Mn2O5Ti (space group P-1, no. 2) was studied in hybrid DFT (HSE06), where its maximum magnetic moment on an individual atom equals 3.34 Bohr magnetons, its saturation magnetic polarisation Js equals 0.00 T and its min(E_non-FM) − EFM equals -30 meV per magnetic atom.
Within DFT (r2SCAN), Ba2LaReO6 (space group C2/m) is found to have a maximum magnetic moment on an individual atom of 0.89 Bohr magnetons, a saturation magnetic polarisation Js of 0.00 T and a min(E_non-FM) − EFM of -13 meV per magnetic atom.
Within r2SCAN+U, MnO5Te2 (space group Pbcn, no. 60) is found to have a maximum magnetic moment on an individual atom of 4.25 Bohr magnetons, a saturation magnetic polarisation Js of 0.00 T and a min(E_non-FM) − EFM of -2 meV per magnetic atom.
Within r2SCAN+rVV10, O4Sr2Ta (space group I4/mmm, no. 139) is found to have a maximum magnetic moment on an individual atom of 0.18 Bohr magnetons, a saturation magnetic polarisation Js of 0.00 T, an unsigned degree of spin polarisation at EF of 0.00 % and a min(E_non-FM) − EFM of -11 meV per magnetic atom.
La4O10Pd3 (space group C2/m, no. 12) was studied in DFT (r2SCAN), where its maximum magnetic moment on an individual atom equals 0.36 Bohr magnetons, its saturation magnetic polarisation Js equals 0.05 T, its unsigned degree of spin polarisation at EF equals 72 % and its min(E_non-FM) − EFM equals 74 meV per magnetic atom.
CrFeO8P2 (space group C2/m, no. 12) was studied in r2SCAN+U, where its maximum magnetic moment on an individual atom equals 3.99 Bohr magnetons, its saturation magnetic polarisation Js equals 0.00 T and its min(E_non-FM) − EFM equals -10 meV per magnetic atom.
Within r2SCAN+rVV10, KNd12Co12Si12 (space group Cmmm) (remark: 4f moments left out) is found to have a maximum magnetic moment on an individual atom of 0.78 Bohr magnetons, a saturation magnetic polarisation Js of 0.00 T, an unsigned degree of spin polarisation at EF of 0.00 % and a min(E_non-FM) − EFM of -11 meV per magnetic atom.
BaLa2NiO5 (space group P-421m, no. 113) was studied in r2SCAN+U, where its maximum magnetic moment on an individual atom equals 1.61 Bohr magnetons, its saturation magnetic polarisation Js equals 0.00 T and its min(E_non-FM) − EFM equals -122 meV per magnetic atom.
Within r2SCAN+rVV10, LiAl7V5S16 (space group P1) is found to have a maximum magnetic moment on an individual atom of 2.40 Bohr magnetons, a saturation magnetic polarisation Js of 0.07 T and a min(E_non-FM) − EFM of -14 meV per magnetic atom.
Ba24O31RuSZr3 (space group Cm, no. 8) was studied in DFT (r2SCAN) (remark: the magnetic order is undecided), where its maximum magnetic moment on an individual atom equals 1.18 Bohr magnetons, its saturation magnetic polarisation Js equals 0.02 T and its min(E_non-FM) − EFM equals -0.1 meV per magnetic atom.
Ba6Cr2Mn5O42P11 (space group P1, no. 1) was studied in r2SCAN+U (remark: the magnetic order is undecided), where its maximum magnetic moment on an individual atom equals 4.21 Bohr magnetons, its saturation magnetic polarisation Js equals 0.00 T and its min(E_non-FM) − EFM equals -8.6 meV per magnetic atom.
Within DFT (r2SCAN), V5S9 (space group P-3m1) is found to have a maximum magnetic moment on an individual atom of 1.79 Bohr magnetons, a saturation magnetic polarisation Js of 0.32 T, an unsigned degree of spin polarisation at EF of 95 % and a min(E_non-FM) − EFM of 6 meV per magnetic atom.
LiNi2O4Sc (space group Cmmm, no. 65) was studied in r2SCAN+U+rVV10, where its maximum magnetic moment on an individual atom equals 1.66 Bohr magnetons, its saturation magnetic polarisation Js equals 0.00 T and its min(E_non-FM) − EFM equals -121 meV per magnetic atom.
Within DFT (r2SCAN), Co15Ga17 (space group I4/mmm) (remark: the magnetic order is undecided) is found to have a maximum magnetic moment on an individual atom of 1.06 Bohr magnetons, a saturation magnetic polarisation Js of 0.04 T and an unsigned degree of spin polarisation at EF of 10 %.
Ti2BeAl (space group P4/mmm) was studied in DFT (r2SCAN), where its maximum magnetic moment on an individual atom equals 0.66 Bohr magnetons, its saturation magnetic polarisation Js equals 0.35 T, its unsigned degree of spin polarisation at EF equals 13 % and its min(E_non-FM) − EFM equals 5 meV per magnetic atom.
Within DFT (r2SCAN), CrTi3O8 (space group Pmmm) (remark: the magnetic order is undecided) is found to have a maximum magnetic moment on an individual atom of 1.84 Bohr magnetons, a saturation magnetic polarisation Js of 0.19 T, an unsigned degree of spin polarisation at EF of 100 % and a min(E_non-FM) − EFM of -1 meV per magnetic atom.
Within DFT (r2SCAN), Ba6GdKO24Ti6Zr2 (space group Cm, no. 8) (remark: the magnetic order is undecided) is found to have a maximum magnetic moment on an individual atom of 6.89 Bohr magnetons, a saturation magnetic polarisation Js of 0.15 T and a min(E_non-FM) − EFM of 0.0 meV per magnetic atom.
Ba7Nb4O24RbSc4 (space group P-4m2, no. 115) was studied in DFT (r2SCAN) (remark: the magnetic order is undecided), where its maximum magnetic moment on an individual atom equals 0.06 Bohr magnetons, its saturation magnetic polarisation Js equals 0.02 T and its unsigned degree of spin polarisation at EF equals 57 %.
BaLa26HfAs26 (space group Pm-3m) was studied in r2SCAN+rVV10, where its maximum magnetic moment on an individual atom equals 0.64 Bohr magnetons, its saturation magnetic polarisation Js equals 0.00 T, its unsigned degree of spin polarisation at EF equals 0.00 % and its min(E_non-FM) − EFM equals -23 meV per magnetic atom.
Within DFT (r2SCAN), FeAl2B2 (space group P4/mbm) (remark: the magnetic order is undecided) is found to have a maximum magnetic moment on an individual atom of 0.73 Bohr magnetons, a saturation magnetic polarisation Js of 0.00 T, an unsigned degree of spin polarisation at EF of 0.00 % and a min(E_non-FM) − EFM of -4 meV per magnetic atom.
Within DFT (r2SCAN), Co3Ni3Ti2 (space group P-6m2, no. 187) is found to have a maximum magnetic moment on an individual atom of 1.31 Bohr magnetons, a saturation magnetic polarisation Js of 0.41 T, an unsigned degree of spin polarisation at EF of 55 % and a min(E_non-FM) − EFM of 45 meV per magnetic atom.
Within DFT-PBEsol, TiTaCo (space group I4mm) (remark: the magnetic order is undecided) is found to have a maximum magnetic moment on an individual atom of 0.39 Bohr magnetons, a saturation magnetic polarisation Js of 0.00 T, an unsigned degree of spin polarisation at EF of 0.00 % and a min(E_non-FM) − EFM of -1 meV per magnetic atom.
Within SCAN, spinel MgO4V2 (space group Fd-3m, no. 227) (remark: the magnetic order is undecided) is found to have a maximum magnetic moment on an individual atom of 1.50 Bohr magnetons and a saturation magnetic polarisation Js of 0.32 T. Experimentally, MgO4V2 (Fd-3m) has an ordered moment of 0.47 μB (for V, the component along c, at a low temperature, by neutron diffraction, on a single crystal).
orthorhombic FeLuO3 was studied in r2SCAN+U, where its maximum magnetic moment on an individual atom equals 3.93 Bohr magnetons, its saturation magnetic polarisation Js equals 0.00 T and its min(E_non-FM) − EFM equals -197 meV per magnetic atom. In the lab, it shows a saturation magnetisation of 0.0119 T (orthoferrite, weak net moment of canted antiferromagnet). In the lab, FeLuO3 (P63cm) shows an ordered moment of 2.84 μB (for Fe, 6 K, neutron diffraction).
Within r2SCAN+rVV10, Mg8Sb16Sn7Tc (space group P-4, no. 81) is found to have a maximum magnetic moment on an individual atom of 0.71 Bohr magnetons, a saturation magnetic polarisation Js of 0.00 T and a min(E_non-FM) − EFM of -3 meV per magnetic atom.
Within DFT (r2SCAN), GeTi3 (space group P42/n, no. 86) is found to have a maximum magnetic moment on an individual atom of 0.67 Bohr magnetons, a saturation magnetic polarisation Js of 0.00 T, an unsigned degree of spin polarisation at EF of 0.00 % and a min(E_non-FM) − EFM of -32 meV per magnetic atom.
NPt2Y4 (space group P4/mmm, no. 123) was studied in DFT (r2SCAN), where its maximum magnetic moment on an individual atom equals 0.14 Bohr magnetons, its saturation magnetic polarisation Js equals 0.09 T and its unsigned degree of spin polarisation at EF equals 32 %.
Within DFT (r2SCAN), CaIrO4 (space group P21, no. 4) is found to have a maximum magnetic moment on an individual atom of 0.82 Bohr magnetons, a saturation magnetic polarisation Js of 0.00 T, an unsigned degree of spin polarisation at EF of 0.00 % and a min(E_non-FM) − EFM of -55 meV per magnetic atom.
Within DFT (r2SCAN), AlFe3Sc2 (space group P63/mmc, no. 194) is found to have a maximum magnetic moment on an individual atom of 2.42 Bohr magnetons, a saturation magnetic polarisation Js of 0.00 T, an unsigned degree of spin polarisation at EF of 0.00 % and a min(E_non-FM) − EFM of -22 meV per magnetic atom.
Within DFT (r2SCAN), Tc6CoIr3 (space group P21/m) is found to have a maximum magnetic moment on an individual atom of 1.25 Bohr magnetons and a min(E_non-FM) − EFM of -15 meV per magnetic atom.
AlFe2Ni3 (space group P4/mmm, no. 123) was studied in DFT (r2SCAN), where its maximum magnetic moment on an individual atom equals 3.07 Bohr magnetons, its saturation magnetic polarisation Js equals 1.25 T, its unsigned degree of spin polarisation at EF equals 40 % and its min(E_non-FM) − EFM equals 5 meV per magnetic atom.
AsMn (space group P63/mmc, no. 194) was studied in DFT (r2SCAN), where its maximum magnetic moment on an individual atom equals 3.96 Bohr magnetons, its saturation magnetic polarisation Js equals 1.29 T, its unsigned degree of spin polarisation at EF equals 49 % and its min(E_non-FM) − EFM equals 43 meV per magnetic atom. In experiments on AsMn (NiAs type, P63/mmc), the ordered moment is 3.5 μB (powder, for Mn, 130 K, magnetic form factor extrapolated to zero scattering vector, neutron diffraction). In experiments on AsMn (hexagonal, P63/mmc), the saturation magnetisation is 0.842 T.